K6Be4O(CO3)6 (R-3): calculated and measured properties

Volume
- calculated, r2SCAN: 14.12 Å³/atom
- expt.: 14.10 Å³/atom (diffraction)